First-principles data

PuIn2 (space group Cmmm, no. 65), +0.75% biaxial strain in the (100) plane by r2SCAN meta-GGA (remark: not the ground state; doubtful: it relaxed to a cell whose proportions differ from the given one's by over 8%) -> volume 26.2 Å³/atom
Sc2Zr2O7 (space group Fd-3m, no. 227) by GGA-PBEsol -> volume 11.9 Å³/atom
CuInGa4Se8 (space group P-42m, no. 111) by PET-OMAD-S (machine-learned potential) -> volume 23.9 Å³/atom
Cd2Mg4Se3S3 (space group P1, no. 1) by r2SCAN meta-GGA -> volume 25.2 Å³/atom
SrMg2Hg6 (space group Immm, no. 71) by r2SCAN meta-GGA -> volume 24.9 Å³/atom
chalcopyrite ZnSnAs2 (space group I-42d), -0.75% biaxial strain in the (001) plane by GGA-PBEsol -> volume 24.8 Å³/atom; vs expt.: unstrained ZnSnAs2 (I-42d): volume = 25.04 Å³/atom (diffraction)
In5AlN3Sb3 (space group P3m1) by GGA-PBEsol -> volume 21.8 Å³/atom
Zr4InBi (space group Cmmm) by GGA-PBEsol -> volume 22.3 Å³/atom
Au7Cu (space group Fmmm, no. 69) by MACE-MPA-0 (machine-learned potential) -> volume 17.5 Å³/atom
In2HfSiO7 (space group Cm, no. 8) by PET-OMAD-S (machine-learned potential) -> volume 13.5 Å³/atom
MnMoP2 (space group P63/mmc) by HSE06 hybrid DFT (remark: doubtful) -> volume 15.7 Å³/atom
YVOSe2 (space group C2/m, no. 12), spins ferromagnetic by GGA-PBEsol -> volume 17.2 Å³/atom